CaZn2 (Imma): theory against experiment

Melting point
- calculated, PBEsol: 961 K
- measured: 690 °C, or 963 K
- measured: 977 K

Formation energy
- calculated, PBE: -0.303 eV/atom
- calculated, vdW-DF-cx: -0.313 eV/atom
- calculated, revTPSS: -0.228 eV/atom
- calculated, LAK: -0.303 eV/atom
- calculated, r²SCAN: -0.318 eV/atom
- calculated, MS2: -0.253 eV/atom
- calculated, rVV10: -0.34 eV/atom
- calculated, r²SCAN+D3: -0.313 eV/atom
- calculated, LDA: -0.318 eV/atom
- calculated, optB88-vdW: -0.377 eV/atom
- calculated, PBEsol: -0.283 eV/atom
- calculated, rev-vdW-DF2: -0.341 eV/atom
- calculated, PBE0: -0.257 eV/atom
- calculated, HSE06: -0.261 eV/atom
- measured: -22.5 kcal/mol, or -0.325 eV/atom (formation enthalpy, 298 K)